Calculated properties

1. Hf<sub>3</sub>O<sub>8</sub>Zr (No. 38), +1.6% strain along the [100] axis, no transverse cell relaxation: PET-OMat-S (machine-learned potential) E(ε) − E(0) 3.119 meV/atom, uniaxial stress (tension positive) 5.487 GPa
2. InAlPAs (R3m), -0.5% biaxial strain in the (0001) plane: PBEsol atomic volume 23.9 A^3/atom
3. In2GaAl2P5 (R3m), +1.2% uniaxial strain along [1-100]: SevenNet-l3i5 (machine-learned potential) E(ε) − E(0) 0.970 meV/atom, uniaxial stress (tension positive) 1.142 GPa
4. GeFe2O4 (Fd-3m), at 12 GPa: MACE-MPA-0 (machine-learned potential) atomic volume 10.5 A^3/atom [lab value: GeFe2O4 (Fd-3m) at ambient pressure: volume = 10.63 Å³/atom (diffraction)]